Calculated properties

1. HgZn₆S₇ (space group R3m, No. 160): PET-MAD-S 1.6 (machine-learned potential) (remark: without LO-TO splitting) ω_max(Γ) 346 cm^-1
2. Cd₂HfZrN₄ (space group P2/m, No. 10): GGA-PBEsol (remark: without LO-TO splitting) ω_max(Γ) 611 cm^-1
3. K2Ca2SbBi (space group P4mm): PET-OMAD-S (machine-learned potential) (remark: without LO-TO splitting) ω_max(Γ) 195 cm^-1
4. W₂S₂TeSe (space group Imm2, No. 44): PET-MAD-S 1.6 (machine-learned potential) (remark: without LO-TO splitting) ω_max(Γ) 415 cm^-1
5. SrCuIn3 (space group I4mm): SevenNet-0 (machine-learned potential) (remark: without LO-TO splitting) ω_max(Γ) 168 cm^-1
6. Cd₃Hg₂S₃Te₂ (space group I-4m2, No. 119): PET-OMAD-S (machine-learned potential) (remark: without LO-TO splitting) ω_max(Γ) 259 cm^-1
7. Sc₂GeSe₄ (space group C2/m, No. 12): MACE-MPA-0 (machine-learned potential) (remark: without LO-TO splitting) ω_max(Γ) 262 cm^-1
8. TiPtCo₂Si₄ (space group Pm, No. 6): MACE-MPA-0 (machine-learned potential) (remark: without LO-TO splitting) ω_max(Γ) 361 cm^-1
9. AgCd₅ (space group P4/mmm, No. 123): PET-OMAD-S (machine-learned potential) (remark: without LO-TO splitting) ω_max(Γ) 143 cm^-1
10. Ag₂CoGeSe₄ (space group Pmn2₁, No. 31): SevenNet-0 (machine-learned potential) (remark: not the ground state; without LO-TO splitting) ω_max(Γ) 219 cm^-1
11. ordered Sc₀.₅Ga₀.₅N (space group P3m1, No. 156), under an applied pressure of 1.5 GPa: GGA-PBEsol (remark: without LO-TO splitting) ω_max(Γ) 623 cm^-1
12. La₂Zn₃Si (space group Fmmm, No. 69): PET-OMAD-S (machine-learned potential) (remark: doubtful: it relaxed to a cell whose proportions differ from the given one's by over 8%; without LO-TO splitting) ω_max(Γ) 266 cm^-1
13. Y₃ZrRh₄ (space group P4/mmm, No. 123): PET-OMAD-S (machine-learned potential) (remark: without LO-TO splitting) ω_max(Γ) 215 cm^-1
14. Cd₄HgS₄Te (space group Cm, No. 8): Stillinger-Weber (force field) (remark: without LO-TO splitting) ω_max(Γ) 372 cm^-1
15. CuAl₃As₂Te₂ (space group P-4m2, No. 115): PET-OMat-S (machine-learned potential) (remark: without LO-TO splitting) ω_max(Γ) 364 cm^-1
16. Zr5Pt3 (space group P-4m2): PET-MAD-S 1.6 (machine-learned potential) (remark: without LO-TO splitting) ω_max(Γ) 259 cm^-1
17. ordered InSe₀.₅S₀.₅ (space group P2/m, No. 10): r²SCAN (remark: doubtful: it relaxed to a cell whose proportions differ from the given one's by over 8%; without LO-TO splitting) ω_max(Γ) 315 cm^-1
18. Mn₂Fe₂Ni₃ (space group Imm2, No. 44): MACE-MPA-0 (machine-learned potential) (remark: without LO-TO splitting) ω_max(Γ) 238 cm^-1
19. BaSrCuP₂ (space group Cmc2₁, No. 36): SevenNet-l3i5 (machine-learned potential) (remark: without LO-TO splitting) ω_max(Γ) 265 cm^-1
20. CoNi₃Al₂ (space group P4mm, No. 99): MACE-MPA-0 (machine-learned potential) (remark: without LO-TO splitting) ω_max(Γ) 286 cm^-1
21. Cd7S3SeTe3 (space group R3m): SevenNet-0 (machine-learned potential) (remark: without LO-TO splitting) ω_max(Γ) 233 cm^-1
22. PtCo4 (space group I4/m): PET-OMat-S (machine-learned potential) (remark: without LO-TO splitting) ω_max(Γ) 234 cm^-1
23. Mg2CdZnO4 (space group Pm), +1.6% uniaxial strain along [100], other dimensions held: GGA-PBEsol (remark: without LO-TO splitting) ω_max(Γ) 572 cm^-1
24. La₂TbAg (space group I4/mmm, No. 139): MACE-MPA-0 (machine-learned potential) (remark: without LO-TO splitting) ω_max(Γ) 94 cm^-1
25. SrMgIn2Ga2 (space group P-3m1): PET-OMat-S (machine-learned potential) (remark: without LO-TO splitting) ω_max(Γ) 176 cm^-1
26. Li₂SiO₃ (space group Cmc2₁, No. 36), under uniaxial strain of +2.4% in the [010] direction: GGA-PBEsol (remark: without LO-TO splitting) ω_max(Γ) 1005 cm^-1
27. LiAg₃HfTe₄ (space group P-43m, No. 215): PET-MAD-S 1.6 (machine-learned potential) (remark: without LO-TO splitting) ω_max(Γ) 252 cm^-1
28. Ru₂CoPt₄Cu (space group P4/mmm, No. 123): r²SCAN (remark: doubtful; without LO-TO splitting) ω_max(Γ) 228 cm^-1
29. PbSrAsSbO₆ (space group F-43m, No. 216): MACE-MPA-0 (machine-learned potential) (remark: without LO-TO splitting) ω_max(Γ) 457 cm^-1
30. LaPtAuZn₂ (space group P4/nmm, No. 129): PET-MAD-S 1.6 (machine-learned potential) (remark: doubtful: it relaxed to a cell whose proportions differ from the given one's by over 8%; without LO-TO splitting) ω_max(Γ) 215 cm^-1
31. rock-salt TlCl (space group Fm-3m, No. 225), +2% biaxial (110) strain at constant perpendicular cell length: GGA-PBEsol (remark: without LO-TO splitting) ω_max(Γ) 67 cm^-1; vs observed: unstrained TlCl (Pm-3m): zone-centre TO phonon = 63 cm⁻¹ (infrared reflectivity oscillator fit)
32. LiNiO2 (space group C2/c): CHGNet 0.3.0 (machine-learned potential) (remark: without LO-TO splitting) ω_max(Γ) 451 cm^-1; vs observed: LiNiO2 (R-3m): highest zone-centre phonon = 545 cm⁻¹ (powder, Raman scattering)